When the (100) surface of In2GaAs2Sb [Imm2] (4.3 Å film) is calculated with vdW-DF2 (remark: doubtful: it includes the strain energy of another functional's geometry), the surface energy γ is 0.34 J/m2.

We ran DFT (PBEsol) on Te<sub>3</sub>MoO<sub>12</sub> [P4/mmm, tetragonal] and found that its mass density is 5.123 g/cm³, its mean nearest-neighbour distance is 1.891 Å, its lattice parameter a is 7.575 Å, its cell length c is 3.789 Å and its Te–neighbour distance averaged over the 6 closest atoms is 1.896 Å.

We ran SCAN on L10 PtZn [P4/mmm, tetragonal] and found that its electronic density of states near the Fermi level (within about 0.4 eV) is 0.204 states/eV per atom.

When HfZrTiSiO<sub>8</sub> [P2, monoclinic] is calculated with DFT (PBEsol), the G<sub>Hill</sub> is 62.82 GPa, the Young's modulus (Voigt–Reuss–Hill average) is 170.3 GPa, the maximum zone-centre phonon frequency ω<sub>max</sub> of the modelled cell is 852.0 cm^-1, the polycrystalline Poisson's ratio ν (Hill average) is 0.356, the polycrystalline longitudinal sound velocity is 7.129 km/s and the aggregate shear-wave velocity V<sub>S</sub> is 3.375 km/s.

We ran DFT (LDA) on InAlGa₂O₆ [R3, No. 146] (remark: doubtful) and found that its harmonic mean of the directional hole effective masses is 1.601 m₀.

We ran DFT (r2SCAN) on BaSrHfTiO<sub>6</sub> [Pmmm, orthorhombic] (remark: doubtful: the cell and its end members may not have kept one structure) and found that its excess enthalpy over a mechanical mixture of P4/mmm BaSrTi<sub>2</sub>O<sub>6</sub> and P4/mmm BaSrHf<sub>2</sub>O<sub>6</sub> is 11.65 meV atom⁻¹.

When the (100) surface of PtPdSi2 [Pmn21] (7.1 Å film) is calculated with revPBE, the electron work function is 4.70 eV.

We ran EAM (force field) on FeCo<sub>2</sub>Pt<sub>3</sub> [C2/m, monoclinic] and found that its G<sub>Hill</sub> is 62.54 GPa, its Young's modulus (Voigt–Reuss–Hill average) is 171.9 GPa, its polycrystalline Poisson's ratio ν (Hill average) is 0.374, its polycrystalline longitudinal sound velocity is 4.366 km/s, its aggregate shear-wave velocity V<sub>S</sub> is 1.956 km/s and its Debye temperature from elastic constants is 280.5 K.

We ran DFT (PBEsol) on hexagonal Ag<sub>2</sub>O and found that its V/N is 13.7 Å³/atom. Measurements on Ag2O (Pn-3m) find a volume of 17.50 Å³/atom (diffraction).

When the (010) surface of In2GaAl2As5 [Cm] (4.2 Å film) is calculated with DFT (PBE), the mean nearest-neighbour distance is 2.472 Å, the z<sub>max</sub> − z<sub>min</sub> of the slab's atomic positions is 2.886 Å and the minimum distance between any two atoms is 2.423 Å.

We ran DFT (PBEsol) on the (11-20) PtNiAl<sub>3</sub> surface [P3m1, trigonal] (8.3 Å film) and found that its electronic density of states near the Fermi level (within about 0.2 eV) is 0.346 states/eV per atom.

We ran DFT (PBEsol) on Fe<sub>3</sub>NiB<sub>2</sub> [Fmm2, orthorhombic] and found that its lattice parameter a is 4.164 Å, its unit-cell edge length b is 7.036 Å, its cell length c is 7.094 Å, its mass density is 7.920 g/cm³, its mean nearest-neighbour distance is 2.118 Å and its minimum distance between any two atoms is 2.082 Å.

When the point defect Si<sub>Sb</sub> in paraelectric SbSI (1 in 8) is calculated with HSE06@PBE, the calculated widest band gap in the vicinity of the Fermi level is 1.363 eV, the calculated HOMO-LUMO energy gap ΔE<sub>HL</sub> is 1.363 eV, the net spin magnetisation per cell is 1 μ_B and the maximum site-projected spin moment is 0.238 μ_B. In experiments on undoped SbSI (paraelectric, Pnma), the optical gap is 1.95 eV (300 K, optical absorption edge).

When a sheet of 1T-HfSe2 [P-3m1] (3 layers) is calculated with PET-MAD-S 1.6+D3(BJ) (machine-learned potential), the cleavage energy is 0.34 J/m2.

We ran DFT (PBEsol) on the (001) Mg<sub>2</sub>Zn surface [C2/c, monoclinic] (12.4 Å film) and found that its electron work function is 3.87 eV.

When the (11-20) hexagonal MoP surface (4.8 Å film) is calculated with DFT (PBEsol), the surface energy γ is 2.57 J/m2.